First-principles data

orpiment (As$_{2}$S$_{3}$) [P2$_{1}$/c] / rVV10 / average volume per atom: 24.0 Å3/atom [measured: volume = 23.14 Å³/atom (diffraction)]
NbAs [I4$_{1}$md], biaxial ε$_{∥}$ = +2.4%, (100) plane / rev-vdW-DF2 / average volume per atom: 18.4 Å3/atom [measured: unstrained NbAs (I41md): volume = 17.39 Å³/atom (diffraction)]
YVN$_{2}$ [P6$_{3}$/mmc], same cell size and shape as YNbN$_{2}$ / DFT (r2SCAN) / mean NN distance: 2.264 angstrom / ⟨d$_{NN}$⟩ (V site, 6-fold coordination): 2.222 angstrom
TaMoC2 [P-6] / PET-MAD-S 1.6 (machine-learned potential) / formation energy per atom: -0.09 eV atom⁻¹